Simulation summary

Crystal	Symmetry	System	measured	Theory	Calculated VBM–CBM gap [eV]
tetragonal Co2Ga2Y	I4/mmm	(100) surface plane, 4.0 Å film	-	HSE	0.00
HfCo2Al5	I4/mmm	(100) surface, 5.9 Å film	-	HSE	0.00
orthorhombic ordered Ta0.6Nb0.4C	Immm	(001) surface plane, 15.7 Å film	-	LDA	0.00
BaAg4Zn	P-6m2	-	-	r2SCAN+SOC	0.00
orthorhombic LaNbO4	Cmc2_1	(110) surface plane, 7.6 Å film	LaNbO4 (C2/c): optical gap 4.35 eV (from a fit that allows for excitons, at an unstated temperature, by diffuse reflectance, on a powder)	LDA	3.50
orthorhombic BiInMg2	Pmmn	(100) surface plane, 10.5 Å film	-	HSE	0.00
Ir2Cu3Al3	P3m1	-	-	HSE	0.00
trigonal CdCu6Mg3Si2	P3m1	-	-	GGA-PBEsol	0.00
rhombohedral Ni3Se2	-	(10-10) surface plane, 10.3 Å film	-	HSEsol	0.00
tetragonal AgMgZr	P4/nmm	-	-	HSE12	0.00
post-perovskite CaIrO3	-	(110) surface plane, 9.0 Å film	bulk CaIrO3 (post-perovskite, Cmcm): band gap 0.34 eV (resistivity)	GGA-PBEsol	0.00
rhombohedral BaCa2O12SrTi2Zr2	R3m	-	-	HSE	4.06
PtGe2	-	(110) film, about 11 Å thick	-	HSE	0.00
monoclinic AlCo4Mn2Si	C2/m	-	-	r²SCAN	0.00
tetragonal CdKNaS4Sn	I-4	-	-	sX-LDA	2.58
Mn2CoS3O3	Cm	-	-	HSE	0.00
tetragonal Mo4Ta5	I4/mmm	(100) surface plane, 9.6 Å film	-	HSE	0.00
antifluorite ORb2	Fm-3m	(110) surface plane, 4.7 Å film	-	r2SCAN+SOC	1.03
monoclinic Hf2S10Sn2Zr	Cm	2D sheet, 2 layers	-	HSE06+D3(BJ)	1.62
Zn2SnGeO6	R3	-	-	v2-sregTM	1.71
tetragonal Al4SiSnTe2	I-4	-	-	TASK	1.75
tetragonal CaPb2SnTe4	P4/mmm	-	-	HSE	1.16
Ca2Pd3	P4/mbm	-	-	r²SCAN	0.00
CaPtAs	Pmc21	(110) surface, 11.7 Å film	bulk CaPtAs (I41md): band gap 0 eV (a metal, no gap)	HISS	0.68